First-principles data

Crystal & Symmetry & Case & expt. & Method & Remark & Result \\
\hline
SnSi$_4$Ge$_{11}$ & Pm, no. 6 & - & - & r²SCAN & - & a-axis lattice constant 6.918 Å; cell length b 4.002 Å; c lattice constant 13.14 Å; mass per unit volume 4.702 g/cm^3; average nearest-neighbor distance 2.418 Å; angle between the a and c axes of the conventional cell 90.08 ° \\
PdPb2 & I4/mcm & -1.5% uniaxial strain along [001] & unstrained PdPb2 (I4/mcm): volume = 22.95 Å³/atom (diffraction) & PET-OMat-S (machine-learned potential) & - & volume 24.4 Å^3/atom \\
Hf$_2$CN & P$\bar{3}$m1, no. 164 & - & - & PET-MAD-S 1.6 (machine-learned potential) & - & lowest q = 0 optical phonon frequency ν$_{opt}$ (minus sign if imaginary) 126.2 cm⁻¹ \\
ReMoTe$_4$ & P$\bar{6}$m2, no. 187 & - & - & rev-vdW-DF2 & - & volume 25.5 Å^3/atom \\
MnCr2CoB2 & Cm & - & - & PET-OMat-S (machine-learned potential) & - & lowest q = 0 optical phonon frequency ν$_{opt}$ (minus sign if imaginary) 176.3 cm⁻¹ \\
ZnHg$_2$STe$_2$ & P3m1, no. 156 & - & - & Stillinger-Weber (force field) & - & C$_{44}$ 16.89 GPa; ν$_{VRH}$ 0.372; longitudinal sound speed in the polycrystalline material 3.125 km/s; polycrystalline shear wave velocity 1.411 km/s; Debye characteristic temperature from elastic data 155.8 K \\
GeZr2O6 & C222 & - & - & MACE-MPA-0+D3(BJ) (machine-learned potential) & without LO-TO splitting & highest-frequency Γ mode without LO–TO splitting 874 cm⁻¹ \\
Sn$_2$GeSiO$_8$ & Cmmm, no. 65 & - & - & GGA-PBE & - & polycrystalline shear wave velocity 4.268 km/s; Debye characteristic temperature from elastic data 642.3 K \\